At the HISS level, the Ga(In) defect (site 3 of 3) in InAlSb2 (space group No. 6) (site fraction 1/12) shows a computed largest gap near EF of 1.660 eV and a computed energy of the lowest unoccupied state relative to the highest occupied state of 1.660 eV.
At the DD-RSH-CAM level, BiSb3Se4Te2 (space group No. 1) shows a computed largest gap near EF of 0.791 eV and a computed energy of the lowest unoccupied state relative to the highest occupied state of 0.791 eV.
According to HSE06, the neutral S(Se) defect (site 2 of 2) in CdZn7S6Se2 (space group No. 156) (supercell size: 48 atoms) has a computed largest gap near EF of 2.480 eV and a computed energy of the lowest unoccupied state relative to the highest occupied state of 2.480 eV.
At the MS-PBEl level, Bi substituting for Cd in CdHg2Zn2S5 (space group R3m) (1 in 4) shows a computed largest gap near EF of 0.500 eV and a computed energy of the lowest unoccupied state relative to the highest occupied state of 0.000 eV.
According to r2SCAN, a neutral In vacancy (site 1 of 2) in RbYIn2Cl6 (space group R3) (30-atom cell) has a computed largest gap near EF of 3.436 eV and a computed energy of the lowest unoccupied state relative to the highest occupied state of 0.000 eV.
At the HSE06 level, the Cl(S) defect (site 6 of 7) in MgCd2Zn4S7 (space group No. 8) (site fraction 1/14) shows a computed largest gap near EF of 2.294 eV and a computed energy of the lowest unoccupied state relative to the highest occupied state of 0.000 eV.
At the PBEsol level, Te substituting for Se in PbSnSSe (space group P21/m) (1 in 8) (remark: doubtful: the cells may differ in a second way, such as a distortion that only some of them made, so their differences needn't come from the stated change) shows a computed largest gap near EF of 0.534 eV.
According to PBE0, the Br(Cl) defect in Sr2HFCl2 (space group No. 115) (site fraction 1/16) has a computed largest gap near EF of 6.353 eV and a computed energy of the lowest unoccupied state relative to the highest occupied state of 6.353 eV.
At the GAM level, wolframite-type ScTaO4 (space group No. 13) shows a computed largest gap near EF of 4.094 eV and a computed energy of the lowest unoccupied state relative to the highest occupied state of 4.094 eV.
According to HSE12, the neutral V(Ca) defect in beta-CaB2H8 (space group No. 84) (supercell size: 44 atoms) has a computed largest gap near EF of 3.297 eV, a computed energy of the lowest unoccupied state relative to the highest occupied state of 2.250 eV, a net μ_spin per cell of 2 Bohr magnetons and a maximum atom-resolved spin moment of 0.193 Bohr magnetons.
According to DD-r²SCANH, a neutral Y-on-La antisite (site 1 of 2) in La2Y2Sc2O9 (space group Cm) (30-atom cell) has a computed largest gap near EF of 6.274 eV and a computed energy of the lowest unoccupied state relative to the highest occupied state of 6.274 eV.
At the rMS-RPBEl level, Pb7Se6Te (space group No. 2) shows a computed largest gap near EF of 0.478 eV and a computed energy of the lowest unoccupied state relative to the highest occupied state of 0.478 eV.
At the TASK level, a neutral Pb-on-Hg antisite in Pb2HgS2I2 (space group C2/m) (35-atom cell) shows a computed largest gap near EF of 2.702 eV and a computed energy of the lowest unoccupied state relative to the highest occupied state of 2.702 eV.
According to HSE06, the P(O) defect (site 2 of 3) in Ba2WO3F4 (space group No. 9) (site fraction 1/12) has a computed largest gap near EF of 1.593 eV, a computed energy of the lowest unoccupied state relative to the highest occupied state of 1.593 eV, a net μ_spin per cell of 1 Bohr magnetons and a maximum atom-resolved spin moment of 0.479 Bohr magnetons.
According to HSE06, a substitutional vanadium impurity at the calcium site in CaAl2O4 (space group No. 11) (site fraction 1/4) has a computed largest gap near EF of 4.182 eV, a computed energy of the lowest unoccupied state relative to the highest occupied state of 4.182 eV, a net μ_spin per cell of 3 Bohr magnetons and a maximum atom-resolved spin moment of 2.468 Bohr magnetons.
At the HSE06 level, a neutral Sn interstitial in Pb3SnS4 (space group Pm) (32-atom cell) shows a computed largest gap near EF of 0.525 eV and a computed energy of the lowest unoccupied state relative to the highest occupied state of 0.000 eV.
At the HSE06 level, the neutral V(Ga) defect in In2GaP3 (space group No. 115) (supercell size: 24 atoms) shows a computed largest gap near EF of 0.940 eV and a computed energy of the lowest unoccupied state relative to the highest occupied state of 0.000 eV.
According to HSE06, K2AcLaS4 (space group No. 10) has a computed largest gap near EF of 3.612 eV and a computed energy of the lowest unoccupied state relative to the highest occupied state of 3.612 eV.
At the HSE06 level, Bi substituting for P in Ru2As3P (space group Pm) (1 in 4) shows a computed largest gap near EF of 0.829 eV and a computed energy of the lowest unoccupied state relative to the highest occupied state of 0.829 eV.
Experiment gives undoped CuInS2 (chalcopyrite, I-42d) a band gap of 1.55 eV (single crystal, optical absorption). At the HSE06 level, the Ti(Cu) defect in roquesite (CuInS2) (25% Ti substitution) (remark: doubtful: the moment doesn't fit the electron count, so bands are partly filled on this k-mesh) shows a computed largest gap near EF of 0.307 eV, a computed energy of the lowest unoccupied state relative to the highest occupied state of 0.000 eV, a net μ_spin per cell of 2 Bohr magnetons and a maximum atom-resolved spin moment of 1.526 Bohr magnetons.
Measurements on undoped Ba2CdTeO6 (I4/m) find a band gap of 3.3 eV (powder, diffuse reflectance). At the DD-r²SCANH level, a neutral Cd-on-Ba antisite in Ba2CdTeO6 (space group R-3) (30-atom cell) shows a computed largest gap near EF of 3.829 eV and a computed energy of the lowest unoccupied state relative to the highest occupied state of 3.829 eV.
As measured, undoped Sc2S3 (Fddd) has a band gap of 2.8 eV. At the HSE06 level, the Ni(Sc) defect (site 2 of 2) in Sc2S3 (space group No. 70) (site fraction 1/16) shows a computed largest gap near EF of 1.227 eV, a computed energy of the lowest unoccupied state relative to the highest occupied state of 0.357 eV, a net μ_spin per cell of 1 Bohr magnetons and a maximum atom-resolved spin moment of 1.244 Bohr magnetons.
At the r2SCAN level, the neutral V(Cl) defect (next to 1 Yb) in Cs2YbCl4 (space group No. 139) (supercell size: 35 atoms) (remark: doubtful; 4f levels left out) shows a computed largest gap near EF of 4.647 eV.
At the DD-r²SCANH level, AgC4N3 (space group No. 46) shows a computed largest gap near EF of 6.346 eV and a computed energy of the lowest unoccupied state relative to the highest occupied state of 6.346 eV.